Simulation summary

r2SCAN gives CaLaPt2 in Amm2 a formation enthalpy of -1.15 eV/atom.
Measurements on Ba(BrO3)2 (C2/c) find a formation enthalpy of -752.7 kJ/mol (compiled standard thermochemical table). HSE06 gives barium bromate in C2/c a formation enthalpy of -0.64 eV/atom.
r2SCAN predicts that Y2Si3O3N4 in P21 has a formation enthalpy of -2.36 eV/atom.
r2SCAN gives MoTiS3 in P21/m a formation enthalpy of -1.24 eV/atom.